CuRuMoW (space group Pmm2), under 10 GPa by PET-MAD-S 1.6 (machine-learned potential) => atomic volume 14 Å^3/atom
MnBeTe$_{2}$ (space group I$\bar{4}$2d) by RS-DDH => net magnetic moment μ 0.0 μ_B/atom
Hg2Tl4SeTe (space group P2/m) by PBEsol => atomic volume 30 Å^3/atom
MnCuSrGe$_{2}$ (space group I$\bar{4}$m2), +2% [001] uniaxial strain by MACE-MPA-0 (machine-learned potential) => atomic volume 20 Å^3/atom
Mo$_{3}$Se$_{3}$S$_{2}$Te (space group Cm) by GFN1-xTB (tight binding) (remark: doubtful: it relaxed to a cell whose proportions differ from the given one's by over 8%) => atomic volume 19 Å^3/atom
ZnPd$_{2}$Ag (space group Fm$\bar{3}$m), using the MgPd$_{2}$Zn cell parameters by rMS-RPBEl => density of states N(E) averaged over approximately E$_{F}$ ± 0.2 eV 0.191 states/eV per atom, avg. Fermi velocity v$_{F}$ 9.368 10⁵ m/s
double perovskite IrCaSr$_{2}$O$_{6}$ by r2SCAN (remark: not the ground state; doubtful: differences from other cells or methods may come from unequal k-meshes, smearings or other settings) => maximum atom-resolved spin moment 1.376 Bohr magnetons; vs experiment: ordered moment 1.33 μB (powder, for Ir, neutron diffraction)
BiSb$_{3}$SeTe$_{5}$, nanosheet, uniaxially strained in-plane by +2%, normal to a shortest lattice vector by r2SCAN (remark: doubtful) => valence band maximum below the vacuum level 5.2 eV
Zr2Ti2Ru3N7 (space group R3m) by PET-OMat-S (machine-learned potential) => atomic volume 10 Å^3/atom
In$_{4}$GaP$_{4}$Bi (space group R3m) by r2SCAN => atomic volume 27 Å^3/atom
In3Ga4SbAs6 (space group R3m) by PET-OMat-S (machine-learned potential) => atomic volume 27 Å^3/atom
Li5NBr2 (space group Immm), +3% biaxial strain in the (001) plane by r2SCAN => atomic volume 18 Å^3/atom
Au$_{3}$Pt$_{4}$Mn$_{2}$Fe$_{3}$ (space group P2/m), using the Fe$_{3}$Mn$_{2}$Pt$_{4}$Ni$_{3}$ cell parameters by HSE06 => net magnetic moment μ 1.0 μ_B/atom
orthorhombic cesium lead tribromide by WC => electron band mass 0.68 m_e
SrLiP (space group P63/mmc) by PBEsol => mass per unit volume 3.222 g/cc, average nearest-neighbor distance 2.737 Å, unit cell dimension a 4.345 Å, lattice constant c 7.915 Å, average of the 3 shortest interatomic distances from the P site 2.509 Å
PtCuF6 (space group R-3), at 4 GPa by PBEsol (remark: doubtful: the cells may be in different spin or electronic states, so their differences needn't come from the stated change) => density of states N(E) averaged over approximately E$_{F}$ ± 0.2 eV 0.660 states/eV per atom
TlTi$_{3}$Zr$_{3}$Hf (space group P3m1) by OFR2 => density of states N(E) averaged over approximately E$_{F}$ ± 0.4 eV 1.155 states/eV per atom
Pd$_{2}$FeTi (space group I4/mmm) by PBEsol+SOC => density of states N(E) averaged over approximately E$_{F}$ ± 0.2 eV 0.738 states/eV per atom, maximum atom-resolved spin moment 2.619 Bohr magnetons, max. abs. orbital moment on a single atom 0.077 Bohr magnetons
AgSbSn (space group R$\bar{3}$m) by PET-OMat-S (machine-learned potential) (remark: doubtful: it relaxed to a cell whose proportions differ from the given one's by over 8%) => Voigt–Reuss–Hill shear modulus 7.69 GPa, Young's modulus E in the Hill approximation 22.02 GPa, elastic modulus C$_{11}$ 72.02 GPa, elastic modulus C$_{12}$ 61.49 GPa, elastic modulus C$_{13}$ 49.26 GPa, elastic modulus C$_{33}$ 51.32 GPa
GaNiTi$_{4}$N$_{2}$ (space group P$\bar{6}$m2), -1% [1$\bar{1}$00] uniaxial strain by LAK => calculated E$_{gap}$ 0.0 eV
VTaSi$_{2}$As$_{2}$ (space group P4mm), +1.2% biaxial strain parallel to (110) by r2SCAN => density of states N(E) averaged over approximately E$_{F}$ ± 0.2 eV 0.230 states/eV per atom, total energy per atom referenced to zero strain 5.199 meV/atom, average in-plane stress (σ$_{xx}$ + σ$_{yy}$)/2 (tensile > 0) 4.475 GPa
GaNiRhMn (space group Pmmm) by SevenNet-0 (machine-learned potential) (remark: without LO-TO splitting) => ω$_{max}$(Γ) 217 1/cm
AlIn$_{4}$AsSb$_{4}$ (space group R3m) by PET-OMat-S (machine-learned potential) => atomic volume 34 Å^3/atom
CrAsS$_{2}$ (space group C2/m) by SevenNet-l3i5 (machine-learned potential) (remark: doubtful: it relaxed to a cell whose proportions differ from the given one's by over 8%) => Voigt–Reuss–Hill shear modulus 30.80 GPa, Young's modulus E in the Hill approximation 85.00 GPa, highest Γ-point phonon frequency of the simulation cell 468.8 1/cm, ν (Hill average) 0.380, longitudinal wave speed c$_{L}$ in a polycrystal 5.827 km s⁻¹, speed of sound (shear waves, polycrystal) 2.566 km s⁻¹